{"compound": "AgZnGaTe3", "space_group": "I-42d", "method": "HSE06", "magnetization M [Bohr magnetons per atom]": 0.00}
{"compound": "Sc3S", "space_group": "Cmcm", "system": "(011) facet", "method": "r2SCAN+rVV10", "E_vac − EF [eV]": 3.61}
{"compound": "ZnIn2GeN4", "space_group": "Pc", "method": "r2SCAN+rVV10", "magnetization M [Bohr magnetons per atom]": 0.00}
{"compound": "ZnMoTeO6", "space_group": "P21212", "method": "r2SCAN+rVV10", "mean atomic volume [Å3/atom]": 12.9, "experimental value": "volume 13.16 Å³/atom (293 K, diffraction)"}
{"compound": "WZ InP", "method": "r2SCAN+rVV10", "effective mass of electrons [m₀]": 0.09, "experimental value": "InP (P63mc): electron mass 0.078 m_e (nanostructure, along c, magneto-photoluminescence up to 29 T)"}
{"compound": "Ba2InTaO6", "space_group": "Fm-3m", "method": "an optimally tuned hybrid (PBE-based, with a spin-orbit correction)", "calculated optimally tuned hybrid-functional separation between the lowest direct gap and the fundamental gap [eV]": 0.00}
{"compound": "Rh6Pd5", "space_group": "P-1", "method": "r²SCAN", "degree of elongation of the equilibrium particle shape": 1.052, "equilibrium crystal shape (ECS) flatness": 1.07, "average surface energy γ_avg of the Wulff particle [J/m²]": 1.99, "E_f of a 5 nm nanoparticle [eV atom⁻¹]": 0.319, "sphericity (Wulff construction)": 0.93}
{"compound": "RbYO2", "space_group": "R-3m", "system": "(10-17) facet", "method": "r²SCAN", "surface energy σ [J/m²]": 0.65}
{"compound": "Sc32MgSb31", "space_group": "Im-3m", "method": "r²SCAN", "magnetization M [Bohr magnetons per atom]": 0.17}
{"compound": "CaHgO2", "space_group": "R-3m", "method": "an optimally tuned hybrid (PBE-based)", "tuned percentage of short-range HF exchange [%]": 24.7, "spread Ω of the Wannier function used in the optimal tuning [Å²]": 1.04}
{"compound": "Ba3In2O6", "space_group": "I4/mmm", "method": "r²SCAN", "Eb (hydrogenic donor) [meV]": 16.1, "aB* of a hydrogen-like donor [Å]": 20.1, "effective static dielectric constant seen by a point charge": 22.1}
{"compound": "Ca4HfN4", "space_group": "P-1", "system": "face: (0 1 -1), atoms: as cut", "method": "a search for surface states (r2SCAN)", "calculated total extent of surface states into the band gap [eV]": 0.60, "calculated intrusion of filled surface bands into the bulk gap [eV]": 0.18, "calculated in-gap extent of unoccupied surface states below the bulk CBM [eV]": 0.42}